{"formula": "Sr5Nb4O15", "sg": "P-3m1", "xc": "HSE06", "heat of formation [eV/atom]": -3.01}
{"formula": "ZnGa2GeN4", "sg": "I-42m", "xc": "ensemble Monte Carlo (on r²SCAN's valleys corrected by HSE06)", "average electron transit velocity for the first 50 nm traveled in a 100 kV/cm field [10⁷ cm/s]": 2.28, "drift velocity of electrons in an electric field of 100 kV/cm [10⁷ cm/s]": 2.55}
{"formula": "Y3MgN", "sg": "Pm-3m", "xc": "r²SCAN with the coupling to phonons", "r2SCAN electronic specific heat coefficient γ, including any spin-orbit correction [mJ/(mol K²)]": 9.13}
{"formula": "Sc3AlO6", "sg": "R-3", "xc": "r2SCAN", "maximum directional lattice thermal conductivity at 600 K from the Boltzmann transport equation with r2SCAN [W/m-K]": 8.52}
{"formula": "orthorhombic zinc silicon nitride", "xc": "r²SCAN with the gap of HSE06, with independent particles", "highest principal refractive index n_max (532 nm)": 2.16}
{"formula": "BaYCuS3", "sg": "Cmcm", "xc": "AMSET without the carriers' screening of phonons (r²SCAN's bands fitted to HSE06's, with spin-orbit coupling)", "polar optical phonon (POP) fraction of intrinsic electron scattering at 600 K [%]": 99, "n-type power factor anisotropy at 600 K (AMSET, best-axis peak over worst-axis value at the same doping)": 3.5, "(S²σ)_max along the best-performing axis (n-type, T = 600 K, AMSET) [μW/(cm K²)]": 6.3, "electrical conductivity at an electron concentration of 10¹⁹ cm⁻³ and 600 K (AMSET) [S/cm]": 16, "electron mobility at n = 10¹⁹ cm⁻³ and 600 K (AMSET) [cm² V⁻¹ s⁻¹]": 10}
{"formula": "ScNiBC", "sg": "P4/nmm", "xc": "r²SCAN, for the best-conducting or the mean polarisation", "remark": "above a zero of ε1 at 0.47 eV that is too damped to count", "E_pl of the lowest plasmon mode (best-conducting or average polarization) [eV]": 12.26}
{"formula": "Zn3Se2S", "sg": "Cc", "xc": "r2SCAN", "maximum directional lattice thermal conductivity at 300 K from the Boltzmann transport equation with r2SCAN [W/m-K]": 15.59}
{"formula": "BeSnP2(111) slab", "sg": "I-42d", "xc": "r2SCAN", "remark": "may be polar", "γ_surf [J m-2]": 1.12}
{"formula": "CsPbLaF6", "sg": "I4mm", "xc": "PBE0", "theoretical band gap [eV]": 6.57}
{"formula": "distrontium cerium oxide(101) slab", "sg": "Pbam", "xc": "r²SCAN+rVV10", "γ_surf [J m-2]": 1.11}
{"formula": "Sc2MoO6", "sg": "P321", "xc": "an optimally tuned hybrid (PBE-based, with a spin-orbit correction)", "theoretical energy difference ΔE_g between the smallest direct and fundamental band gaps using the optimally tuned (OT) hybrid [eV]": 0.12}
{"formula": "PbCl2-type barium bromochloride", "xc": "r²SCAN+rVV10", "heat of formation [eV/atom]": -2.75}
{"formula": "rock-salt rubidium bromide(110) slab", "sg": "Fm-3m", "xc": "r2SCAN", "γ_surf [J m-2]": 0.19}
{"formula": "monoclinic HfO2", "sg": "P21/c", "experimental value": "shear modulus = 109.2 GPa (powder, sonic resonance at room temperature), Young's modulus = 240 GPa (monoclinic, 298 K)", "xc": "r²SCAN+U", "shear modulus of elasticity [GPa]": 103, "Young's modulus of elasticity [GPa]": 265}
{"formula": "GaAl3O6", "sg": "P-1", "xc": "r2SCAN", "K_0 [GPa]": 199}